Computed values

Li2Cs2SSe (P4mm)
functional: DFT (PBEsol)
bulk modulus: 22 GPa

AgY5 (P4/mmm)
functional: SevenNet-0 (machine-learned potential)
lowest optical phonon at the zone centre (negative if imaginary): 33.27 cm⁻¹

Ga2In2TeS5 (Cm)
functional: HSE06+D3(BJ)
bulk modulus: 42 GPa

NbAg2BaS4 (I222)
functional: r2SCAN meta-GGA
density of states within about 0.2 eV of the Fermi level: 0.670 states/eV per atom

Si (C2/m), external pressure of 2 GPa
functional: SCC-DFTB (tight binding)
volume: 20.8 Å³ per atom
measured: Si (Fd-3m) at ambient pressure: volume 20.02 Å³/atom (298 K, diffraction)

zircon-type LuPO4
functional: LAK
volume: 11.6 Å³ per atom
measured: volume 11.44 Å³/atom (298 K, diffraction)

CsISO2 (Cm)
functional: HSE06 hybrid DFT
calculated band gap: 4.05 eV

GaPdSrBa (R3m), external pressure of 4 GPa
functional: DFT (PBEsol)
volume: 29.0 Å³ per atom

ZrGe2O6 (P-31m)
functional: r2SCAN+D3(BJ)-ATM
formation energy: -2.48 eV per atom

TiTaSi2C4 (P3m1)
functional: DFT (PBEsol)
remark: without LO-TO splitting
highest zone-center phonon: 822 cm⁻¹

CsScCdCl6 (P312)
functional: evGW0@r2SCAN
calculated band gap: 7.63 eV

VTaSi2As2 (P4mm)
functional: r2SCAN meta-GGA
lowest optical phonon at the zone centre (negative if imaginary): 103.9 cm⁻¹